Calculated properties

| Formula | Space group | System | Method | Remark | Result | lab value |
|---|---|---|---|---|---|---|
| BaMgAg<sub>2</sub> | R-3m | - | MACE-MPA-0 (machine-learned potential) | - | lowest optical-branch frequency at the BZ center (negative for an imaginary mode) 57.38 cm⁻¹ | - |
| Ni<sub>2</sub>CuPb | I4/mmm | - | DFT (r2SCAN) | - | calculated density 11.74 g/cm³; avg. NN distance r<sub>NN</sub> 2.651 Å; a 3.924 Å; lattice parameter c 7.132 Å; average distance from the Pb site to its 12 nearest neighbors 2.692 Å | - |
| Zr<sub>4</sub>RuAlC<sub>2</sub> | P-6m2 | - | DFT (PBEsol) | - | c<sub>33</sub> 261.0 GPa; c<sub>44</sub> 77.52 GPa; Poisson's ratio (Voigt–Reuss–Hill average) 0.265; longitudinal sound speed in the polycrystalline material 6.327 km s⁻¹; transverse wave speed c<sub>T</sub> in a polycrystalline solid 3.576 km s⁻¹; Debye temperature derived from elastic moduli 469.4 K | - |
| TaRuRhAl | I-4m2 | - | hybrid DFT (HSE06) | - | computed band gap 0.00 eV | - |
| Zn<sub>6</sub>TiO<sub>8</sub> | Fm-3m | - | optPBE-vdW | - | c<sub>44</sub> 63.46 GPa; Poisson's ratio (Voigt–Reuss–Hill average) 0.346; longitudinal sound speed in the polycrystalline material 5.958 km s⁻¹; transverse wave speed c<sub>T</sub> in a polycrystalline solid 2.894 km s⁻¹; Debye temperature derived from elastic moduli 437.0 K | - |
| KGe<sub>2</sub>H<sub>3</sub>O<sub>5</sub> | P1 | - | MACE-MPA-0 (machine-learned potential) | without LO-TO splitting | highest optical phonon frequency at Γ 3635 cm⁻¹ | - |
| K2Li2TiSe4 | C2/m | - | HSE12 | without LO-TO splitting | highest optical phonon frequency at Γ 447 cm⁻¹ | - |
| Li<sub>2</sub>ClI | I-42d | -1.5% biaxial strain in the (001) plane | DFT-LDA | - | strain energy 0.586 meV atom⁻¹; direction-averaged in-plane stress σ<sub>ip</sub> (positive for tension) -0.267 GPa | - |
| NaLi<sub>3</sub>Te<sub>2</sub> | P-4m2 | - | PBEsol+D3 | - | cell volume per atom 24.0 A^3/atom | - |
| MgCdSSe | P63mc | - | DFT (PBEsol) | without LO-TO splitting | highest optical phonon frequency at Γ 333 cm⁻¹ | - |
| Cs2K3NaH4Br2 | Amm2 | - | DFT-LDA | - | electron effective mass 0.66 mₑ | - |
| Nb<sub>4</sub>TeS | Imma | - | r2SCAN+D3(BJ) | - | density of states within about 0.4 eV of the Fermi energy 0.582 states/eV per atom; maximum zone-centre vibrational frequency of the computational cell 318.4 cm⁻¹; ΔE<sub>mix</sub> vs. P4/nmm Nb<sub>2</sub>Te and P4/nmm Nb<sub>2</sub>S 3.566 meV atom⁻¹ | - |
| BaSiN<sub>2</sub> | I-42d | - | PBEsol+U | - | cell volume per atom 14.2 A^3/atom | BaSiN2 (Cmce): volume = 15.09 Å³/atom (150 K, diffraction) |
| Au<sub>2</sub>Ga<sub>2</sub>S<sub>3</sub>Se | P3m1 | at 3 GPa | HSE06+D3(BJ) | - | computed band gap 0.00 eV | - |
| BiAlO<sub>3</sub> | P4mm | at 5 GPa | hybrid DFT (HSE06) | - | computed minimum vertical band gap 3.765 eV | - |
| MnCoRuSn | Pmmm | - | DFT-LDA | doubtful: it includes the strain energy of another functional's geometry | ΔE<sub>mix</sub> vs. P4/mmm MnCo<sub>2</sub>Sn and P4/mmm MnRu<sub>2</sub>Sn 55.52 meV atom⁻¹ | - |
| GaAl<sub>3</sub>P<sub>3</sub>N | Amm2 | - | BEEF-vdW | - | bulk modulus B 87 GPa | - |
| CuMg<sub>2</sub>As<sub>2</sub>O<sub>8</sub> | P-1 | - | DFT (PBEsol) | - | Voigt–Reuss–Hill shear modulus 37.86 GPa; E<sub>Hill</sub> 96.78 GPa; highest spin moment of any atom 0.624 μB; Poisson's ratio (Voigt–Reuss–Hill average) 0.278; longitudinal sound speed in the polycrystalline material 5.457 km s⁻¹; transverse wave speed c<sub>T</sub> in a polycrystalline solid 3.025 km s⁻¹ | - |
| ScNbCo<sub>4</sub> | F-43m | +2% biaxial strain in the (110) plane, other dimensions held | AM05 | - | density of states within about 0.2 eV of the Fermi energy 1.364 states/eV per atom | - |
| NbMo<sub>2</sub>W | Ama2 | - | DFT (PBEsol) | - | density of states within about 0.4 eV of the Fermi energy 0.737 states/eV per atom; Voigt–Reuss–Hill shear modulus 83.03 GPa; E<sub>Hill</sub> 225.1 GPa; maximum zone-centre vibrational frequency of the computational cell 291.8 cm⁻¹; ΔE<sub>mix</sub> vs. Pm-3n Nb<sub>3</sub>W and Pm-3n Mo<sub>3</sub>W -27.40 meV atom⁻¹; Poisson's ratio (Voigt–Reuss–Hill average) 0.356 | - |
| HgSiPH | P3m1 | - | rev-vdW-DF2 | - | lowest optical-branch frequency at the BZ center (negative for an imaginary mode) 22.27 cm⁻¹ | - |
| BaSrCaSiCl<sub>2</sub> | Imm2 | - | PET-OMat-S (machine-learned potential) | - | cell volume per atom 33.0 A^3/atom | - |
| RuNiAg2 | Fm-3m | - | DFT (PBEsol) | - | calculated density 10.71 g/cm³; avg. NN distance r<sub>NN</sub> 2.664 Å; a 6.152 Å; average distance from the Ag site to its 8 nearest neighbors 2.664 Å | - |
| TiTe | P-6m2 | - | AM05 | - | density of states within about 0.2 eV of the Fermi energy 0.341 states/eV per atom; Fermi velocity averaged over the Fermi surface 2.013 10⁵ m/s | - |
| LuSc2AlO6 | R3 | - | r2SCAN+D3(BJ)-ATM | - | one-third of the trace of the high-frequency dielectric tensor 4.063; directionally averaged long-wavelength refractive index 2.016; birefringence (n<sub>e</sub> − n<sub>o</sub>) -0.066 | - |
| Ba2HfS4 | I4/mmm | - | DFT (PBEsol) | - | c<sub>33</sub> 121.7 GPa; c<sub>44</sub> 22.81 GPa; Poisson's ratio (Voigt–Reuss–Hill average) 0.282; longitudinal sound speed in the polycrystalline material 4.540 km s⁻¹; transverse wave speed c<sub>T</sub> in a polycrystalline solid 2.502 km s⁻¹; Debye temperature derived from elastic moduli 278.2 K | - |
| MoPdNi4 | F-43m | - | HSE12 | - | lowest optical-branch frequency at the BZ center (negative for an imaginary mode) -121.9 cm⁻¹ | - |
| MoPdNi2Ge2 | P4mm | - | PBEsol+SOC | - | density of states within about 0.2 eV of the Fermi energy 0.846 states/eV per atom | - |
| CdZn<sub>3</sub>SeTe<sub>3</sub> | Amm2 | - | PBEsol+D3(BJ) | - | transverse wave speed c<sub>T</sub> in a polycrystalline solid 1.902 km s⁻¹; Debye temperature derived from elastic moduli 211.8 K | - |
| orthorhombic BeSiN<sub>2</sub> | Pna2<sub>1</sub> | +1.6% biaxial strain in the (001) plane | GW (G₀W₀@r2SCAN) | - | computed minimum vertical band gap 7.223 eV | - |
| TiNiGa | P-62m | +1% biaxial strain in the (10-10) plane | vdW-DF-cx | - | computed band gap 0.00 eV | - |
| alpha-PtO<sub>2</sub> | P6<sub>3</sub>mc | - | GW (G₀W₀@r2SCAN) | - | computed band gap 2.81 eV | PtO2 (P-3m1): band gap = 1.8 eV (nanostructure, quoted from Jin et al.) |